Calculated properties

La4Y2O9 (R3), +0.5% biaxial strain in the (0001) plane
functional: B3LYP+D3(BJ)-ATM
theoretical energy band gap: 5.87 eV

orthorhombic Al2BCW2 (No. 38)
functional: DFT-PBEsol
a-axis lattice constant: 2.955 Å
cell length b: 3.342 Å
lattice parameter c: 13.79 Å
crystallographic density Dx: 10.84 g cm⁻³
mean nearest-neighbour distance: 2.129 Å

orthorhombic FeMnSeTe (No. 25)
functional: rev-vdW-DF2
volume: 19.8 Å³ per atom

rhombohedral Bi2SeTe2 (No. 166), -4.5% equibiaxial strain in (0001)
functional: GFN1-xTB (tight binding)
strain energy Es: 18.82 meV atom⁻¹
mean biaxial stress (tension positive): -2.390 GPa

BiGeInTe4, 2D sheet, both in-plane lattice constants changed by +1%
functional: GLLB-SC
harmonic mean of the directional hole effective masses: 0.396 m_0

rhombohedral Li8NbO6 (No. 148)
functional: DFT-PBE
remark: doubtful
density of states within about 0.4 eV of the Fermi energy: 0.311 states/eV per atom

trigonal MoS2Se2Sn (No. 156), +1.6% biaxial (0001) strain at constant perpendicular cell length
functional: PBE+D3(BJ)
density of states within about 0.2 eV of the Fermi energy: 0.217 states/eV per atom
strain energy Es: 5.347 meV atom⁻¹
mean biaxial stress (tension positive): 2.689 GPa

hexagonal LaRu3Si2 (No. 191)
functional: r2SCAN+SOC
remark: doubtful: it relaxed to a cell whose proportions differ from the given one's by over 8%
density of states within about 0.2 eV of the Fermi energy: 0.299 states/eV per atom

LiOH (R3m)
functional: MACE-MPA-0+D3(BJ) (machine-learned potential)
volume: 7.8 Å³ per atom
observed: LiOH (P4/nmm): volume = 9.08 Å³/atom (diffraction)

rhombohedral AuO2V (No. 166)
functional: DFT (r2SCAN)
net magnetic moment μ: 0.27 Bohr magnetons per atom

orthorhombic Cd4HgS5 (No. 44)
functional: DFT-PBEsol
electron effective mass m*: 0.08 m_0

tetragonal CoNiSi6V (No. 107), +2% equibiaxial strain in (001)
functional: MACE-MPA-0 (machine-learned potential)
strain energy Es: 4.920 meV atom⁻¹
mean biaxial stress (tension positive): 2.954 GPa

Ge3Si7 (R3m)
functional: GFN1-xTB (tight binding)
remark: without LO-TO splitting
highest-frequency Γ mode without LO–TO splitting: 445 cm^-1
observed: Ge3Si7 (alloy, Fd-3m): highest zone-centre phonon = 499 cm⁻¹ (film, Raman)

trigonal Cd6S5Te (No. 156)
functional: LAK
harmonic mean of the directional hole effective masses: 0.334 m_0

trigonal GaIn3Se3Te (No. 156)
functional: PBE+D3(BJ)
c44: 8.69 GPa
VRH Poisson's ratio: 0.270

rhombohedral GeSi4Sn3 (No. 160), -0.8% equibiaxial strain in (0001)
functional: DFT-PBEsol
density of states within about 0.2 eV of the Fermi energy: 0.191 states/eV per atom
strain energy Es: 1.495 meV atom⁻¹
mean biaxial stress (tension positive): -1.058 GPa

orthorhombic AlGa2N3 (No. 44), +2% [010] uniaxial strain, lateral dimensions fixed
functional: r2SCAN+rVV10+SOC
electron effective mass m*: 0.22 m_0

In2GaPSb2 (I-4m2), -1% uniaxial strain along [001]
functional: revTPSS
theoretical energy band gap: 0.00 eV

tetragonal Co2O7SnSr2 (No. 113)
functional: PBE+U
net magnetic moment μ: 0.00 Bohr magnetons per atom

orthorhombic Al2AsSb (No. 31), -4.5% [010] uniaxial strain
functional: GLLB-SC
remark: doubtful
electron effective mass m*: 0.33 m_0

TaNbSe5 (P2/m)
functional: SevenNet-l3i5 (machine-learned potential)
E_form: -0.43 eV per atom

Al2SeS, sheet, +1.5% biaxial strain in its plane
functional: DFT-PBEsol
theoretical energy band gap: 1.88 eV

rhombohedral AgCl2Li (No. 166)
functional: PBE+D3
electron effective mass m*: 0.38 m_0

CeLaCu4 (F-43m)
functional: DFT-PBEsol
net magnetic moment μ: 0.15 Bohr magnetons per atom

trigonal NiO3Zn2 (No. 164)
functional: DFT (r2SCAN)
harmonic mean of the directional hole effective masses: 1.461 m_0
maximum local spin moment: 1.632 μ_B

LiNbO3 (C2/m), +2% biaxial strain in the (001) plane
functional: DFT-PBE
a-axis lattice constant: 5.194 Å
cell length b: 9.955 Å
lattice parameter c: 5.191 Å
crystallographic density Dx: 3.684 g cm⁻³
mean nearest-neighbour distance: 1.965 Å
shortest O–neighbor distance in the first coordination shell: 1.944 Å
observed: unstrained LiNbO3 (R3c): density = 4700 kg/m³, or 4.7 g/cm³ (single crystal, trigonal 3m)

cubic CoIrMnSi (No. 216)
functional: DFT-PBEsol
remark: doubtful
density of states within about 0.2 eV of the Fermi energy: 0.256 states/eV per atom
spin polarization near EF: 94.97 %

tetragonal NTiW (No. 129)
functional: PET-OMAD-S (machine-learned potential)
lowest zone-center optical phonon frequency (negative if imaginary): 87.31 cm^-1

tetragonal Co2Ni9Pt (No. 123)
functional: PET-OMat-S (machine-learned potential)
E_form: -0.01 eV per atom

MgZn5O6 (Cm), +1.2% uniaxial strain along [100]
functional: PBE+D3
electron effective mass m*: 0.19 m_0

orthorhombic Hf2N4RuZr (No. 47), +1.6% equibiaxial strain in (001)
functional: DFT (r2SCAN)
a-axis lattice constant: 3.263 Å
cell length b: 4.608 Å
lattice parameter c: 6.118 Å
crystallographic density Dx: 10.93 g cm⁻³
mean nearest-neighbour distance: 2.223 Å
shortest Zr–neighbor distance in the first coordination shell: 2.254 Å

HfNbSe2Te2, 2D sheet
functional: DFT-PBEsol
mean nearest-neighbour distance: 2.671 Å
vertical distance between the top and bottom atoms: 3.466 Å
a-axis lattice constant: 3.640 Å
cell length b: 6.314 Å
average distance from the Nb site to its 6 nearest neighbors: 2.704 Å